Simulation summary

formula, space group, system, method, remark, V/N [Å³/atom], observed
gallium aluminum bismuth antimonide (GaAlBiSb), "Cc, No. 9", -, HISS, -, 30.0, -
Al2PSb, Pmc21, +1% biaxial strain in the (001) plane, PBEsol, -, 24.9, -
gold indium phosphide (Au5InP), "P4/mmm, No. 123", -, PBEsol, -, 17.9, -
MgLu3O, Pm-3m, +3% biaxial strain in the (111) plane, r2SCAN, -, 21.6, -
ordered InP0.25Sb0.75, "P3m1, No. 156", -, r2SCAN, -, 32.8, -
B12SiC, "R3m, No. 160", -, PBEsol, -, 7.9, -
ordered Cu3In0.5Al0.5, "P-6m2, No. 187", -, PBEsol, -, 12.8, -
calcium tin sulfide (Ca3SnS4), "P4/mmm, No. 123", 6 GPa, vdW-DF, -, 22.8, -
ordered PbS0.8Te0.2, "R-3m, No. 166", under biaxial strain of -2% in the (11-20) plane, PBE0, -, 27.4, -
LaPt4Ag intermetallic, "F-43m, No. 216", -, r2SCAN, -, 18.6, -
cesium sodium palladium hydride (CsNaPdH2), "I4mm, No. 107", -, LDA, -, 20.3, -
rock-salt TaC, Fm-3m, +3% uniaxial strain along [111], N12, -, 10.9, unstrained TaC (Fm-3m): volume 11.04 Å³/atom (diffraction)
Ni2CuIn3, P-3m1, -, PET-OMat-S (machine-learned potential), -, 16.0, -
rock-salt CaO, "Fm-3m, No. 225", -, LDA, -, 13.1, "volume 13.92 Å³/atom (300 K, diffraction)"
RuIn3 intermetallic, "P42/mnm, No. 136", -, PBEsol, -, 22.0, -
MgAgAs-type ScAuSn, -, uniaxial strain ε = -3% along [001], PBEsol, -, 21.8, unstrained ScAuSn (F-43m): volume 22.04 Å³/atom (diffraction)
Cu2In intermetallic, "Cmcm, No. 63", 8 GPa, HISS, -, 14.0, -
Ta7Ir intermetallic, "I4/mmm, No. 139", -, mBEEF, -, 16.7, -
ordered Ga0.5Al1.5PBi, "R3m, No. 160", -, HSE06, -, 25.8, -
Y3NiZn2Al3, P-62m, -, r2SCAN, -, 19.5, -
La2NiZn intermetallic, "Amm2, No. 38", 3 GPa, r2SCAN, -, 24.0, -
YAuAgIn intermetallic, "F-43m, No. 216", -, PBEsol, -, 20.3, -
Sc2AsTe, P63/mmc, -2% biaxial strain in the (0001) plane, PBEsol, -, 21.5, -
titanium niobium silicide (Ti2NbSi2), "P4/mbm, No. 127", uniaxial strain ε = +1.5% along [110], HSE06, -, 15.3, -
PtCu2Al intermetallic, "P4/mmm, No. 123", -, HSE06, -, 13.2, -
SrRu2S4O2, "C2, No. 5", under biaxial strain of +2% in the (001) plane, MACE-MPA-0 (machine-learned potential), doubtful: it relaxed to a cell whose proportions differ from the given one's by over 8%, 19.3, -
lead chloride (PbCl4), "C2/c, No. 15", 3 GPa, rev-vdW-DF2, -, 25.3, -
RuCo3Ni2 intermetallic, "P3m1, No. 156", -, rMS-RPBEl, -, 11.3, -
WTiSiGe3, "C2, No. 5", -, rev-vdW-DF2, -, 15.3, -
Pb3C2Ge, "Cm, No. 8", -, LDA, -, 20.6, -
ordered Ga0.5Al0.5P, "P-4m2, No. 115", -, LDA, -, 20.0, -
Ta3Au intermetallic, "P4/mmm, No. 123", -, r2SCAN, -, 17.7, Ta3Au (Pm-3n): volume 17.78 Å³/atom (diffraction)